{"compound": "ordered Sn0.5Ge0.5S", "space_group": "Cm, #8", "system": "(0 1 0) slab, d_slab = 7.8 Å", "method": "LDA", "electron affinity χ [eV]": 4.0}
{"compound": "scheelite-type PbWO4", "system": "(0 0 1) slab, d_slab = 12.3 Å", "method": "PBE", "electron affinity χ [eV]": 4.0}
{"compound": "SnPb3Se2Te2", "space_group": "C2/m", "system": "(100) surface, 21.6 Å film", "method": "PBEsol", "electron affinity χ [eV]": 3.7}
{"compound": "ordered Cs0.5K0.5Br", "system": "(11-20) slab, ca. 7 Å thick, outermost cesium exchanged for thallium", "method": "PBE0@PBE", "electron affinity χ [eV]": 1.7}
{"compound": "ordered InSe0.5S0.5", "system": "ultrathin sheet", "method": "PBEsol", "electron affinity χ [eV]": 4.4}
{"compound": "diamond cubic Si", "space_group": "Fd-3m, #227", "system": "(1 1 1) slab, H-capped slab of thickness 12.6 Å", "method": "PBE", "electron affinity χ [eV]": 3.8}
{"compound": "BiSbTe3", "space_group": "R3m, #160", "system": "ultrathin sheet, thickness 1 layer", "method": "HSE06@PBE", "remark": "doubtful", "electron affinity χ [eV]": 4.1}
{"compound": "SiGe5P6", "system": "ultrathin sheet", "method": "revTPSS", "remark": "doubtful: the result may have an error that comes from the set-up or the analysis", "electron affinity χ [eV]": 4.0}
{"compound": "rock-salt KCl", "space_group": "Fm-3m", "system": "(001) surface, 15.6 Å film", "experiment": "KCl (Fm-3m): electron affinity 0.6 eV (published photoelectric threshold minus luminescence-excitation gap)", "method": "LDA", "electron affinity χ [eV]": 1.4}
{"compound": "polar orthorhombic ZrO2", "system": "(1 0 0) slab, d_slab = 5.3 Å", "experiment": "ZrO2 (phase not stated): electron affinity 2.07 eV", "method": "HSE06@PBE", "electron affinity χ [eV]": 2.9}
{"compound": "ordered W0.75Mo0.25S2", "space_group": "Cm, #8", "system": "ultrathin sheet, 2L", "method": "LDA", "remark": "doubtful", "electron affinity χ [eV]": 4.2}
{"compound": "In2Ga2AlAs5", "space_group": "Cm, #8", "system": "(0 1 0) slab, d_slab = 4.1 Å", "method": "SCAN", "electron affinity χ [eV]": 3.6}
{"compound": "PbZnS2", "space_group": "R3m, #160", "system": "(11-20) slab, d_slab = 5.8 Å", "method": "PBEsol", "electron affinity χ [eV]": 3.7}
{"compound": "ordered AlSe0.5S0.5", "space_group": "R3m, #160", "system": "ultrathin sheet, 4L", "method": "PBE+D3(BJ)", "remark": "doubtful", "electron affinity χ [eV]": 4.1}
{"compound": "RbBSe3", "space_group": "P2_1/c, #14", "system": "(0 0 1) slab, d_slab = 11.9 Å", "method": "HSE06@PBE", "electron affinity χ [eV]": 2.8}
{"compound": "La2ScAlO6", "space_group": "R-3, #148", "system": "(11-20) slab, d_slab = 5.6 Å", "method": "PBEsol", "electron affinity χ [eV]": 2.1}
{"compound": "LiMgN", "system": "(101) slab, ca. 12 Å thick, outermost lithium exchanged for potassium", "method": "PBE", "electron affinity χ [eV]": 1.4}
{"compound": "NaLiSe", "space_group": "F-43m", "system": "(110) surface, 4.6 Å film", "method": "SCAN", "remark": "doubtful: the cells may differ in a second way, such as a distortion that only some of them made, so their differences needn't come from the stated change", "electron affinity χ [eV]": 1.6}
{"compound": "tetragonal rutile SnO2", "system": "(1 0 0) slab, d_slab = 7.2 Å", "experiment": "SnO2 (P42/mnm): electron affinity 4.3 eV", "method": "PW91", "electron affinity χ [eV]": 6.6}
{"compound": "Al2InGaO6", "space_group": "P-3m1, #164", "system": "(10-10) slab, d_slab = 10.9 Å", "method": "revPBE", "electron affinity χ [eV]": 3.8}
{"compound": "MnPS3", "space_group": "C2/m, #12", "system": "ultrathin sheet, thickness 1 layer", "method": "HSE06", "remark": "not the ground state", "electron affinity χ [eV]": 4.3}
{"compound": "Sr2CaF6", "space_group": "P-3m1, #164", "system": "(11-20) slab, d_slab = 3.9 Å", "method": "LDA", "electron affinity χ [eV]": 1.4}
{"compound": "ordered PbS0.8Te0.2", "space_group": "R-3m, #166", "system": "(11-20) slab, d_slab = 8.6 Å", "method": "HSE03", "electron affinity χ [eV]": 3.3}
{"compound": "rutile TiO2", "system": "(1 0 0) slab, d_slab = 6.9 Å", "experiment": "TiO2 (rutile, P42/mnm): electron affinity 4 eV (single crystal, vacuum-reduced n-type, derived using Au work function 4.9 eV, Au Schottky barrier height)", "method": "PBEsol", "electron affinity χ [eV]": 5.7}
{"compound": "rutile GeO2", "system": "(0 0 1) slab, d_slab = 5.8 Å", "method": "PBE", "electron affinity χ [eV]": 5.8}
{"compound": "delafossite AgRhO2", "space_group": "R-3m", "system": "(11-20) surface, 9.3 Å film", "method": "PBE", "electron affinity χ [eV]": 4.4}
{"compound": "HgMg3S2Te2", "space_group": "P3m1, #156", "system": "(11-20) slab, d_slab = 4.3 Å", "method": "WC", "electron affinity χ [eV]": 3.2}
{"compound": "zinc-blende GaP", "space_group": "F-43m, #216", "system": "(1 1 0) slab, d_slab = 11.7 Å", "experiment": "electron affinity 3.74 eV ((110) face, photoemission ionisation energy less the band gap)", "method": "HSE06@PBE", "electron affinity χ [eV]": 3.9}
{"compound": "BiSbSe3", "space_group": "R3m, #160", "system": "ultrathin sheet, thickness 1 layer", "method": "HSE06", "remark": "doubtful", "electron affinity χ [eV]": 4.8}
{"compound": "Sc2InN3", "space_group": "Immm, #71", "system": "(0 1 0) slab, d_slab = 4.5 Å", "method": "PBEsol", "electron affinity χ [eV]": 2.8}
{"compound": "cuprite (Cu2O)", "system": "(1 1 1) slab, d_slab = 7.4 Å", "experiment": "Cu2O (cuprite, Pn-3m): electron affinity 3.3 eV (approximate)", "method": "PBEsol+D3", "electron affinity χ [eV]": 4.3}
{"compound": "Si2CN4", "space_group": "Aea2", "system": "(100) surface, 8.3 Å film", "method": "PBE0@PBE", "electron affinity χ [eV]": 2.0}